First-principles data

## 1T-NbTe2
PBEsol results
calculated band gap: 0.00 eV
expt.: NbTe2 (phase not stated): band gap 0 eV (metallic, no gap)

## In3GaAl2N6 in P3m1, under biaxial strain of +2.4% in the (0001) plane, other dimensions fixed
DD-r2SCANH results
calculated band gap: 1.88 eV

## NaIrS2 in P3m1
HSE06 results
calculated band gap: 2.13 eV

## NiAs-type ScTe, uniaxial strain ∥ [11-20]: +1.5%
HSE06 results
calculated band gap: 0.00 eV

## Ba2In2O5 in I-42m
DSH results
calculated band gap: 4.27 eV
expt.: Ba2In2O5 (Ima2): optical gap 2.94 eV (at an unstated temperature, by diffuse reflectance spectroscopy, on a polycrystal)

## MgZn3O4 in Pmm2
HSE06 results
calculated band gap: 2.95 eV
expt.: Mg0.25Zn0.75O (alloy, wurtzite, P63mc): band gap 3.8 eV (film, 300 K, optical absorption)

## KNaAg2C4N4 in P2/m, at a pressure of 4 GPa
AM05 results
calculated band gap: 2.39 eV

## BaTa2O6 in P4/mmm, same cell size and shape as SrTa2O6
SOGGA results
calculated band gap: 2.21 eV
expt.: unstrained BaTa2O6 (orthorhombic): band gap 4.1 eV

## Ge3Ga3Sb3SeS2 in P31m, uniaxial strain ∥ [11-20]: +1%
HSE06+D3(BJ) results
calculated band gap: 0.67 eV

## BaBO3 in P1
HISS results
calculated band gap: 6.08 eV

## Pb2Ge3C in Imm2, on the lattice of Sn2Ge3C
AM05 results
calculated band gap: 0.00 eV

## SnGe7C2 in I-4m2
HSE06 results
calculated band gap: 0.00 eV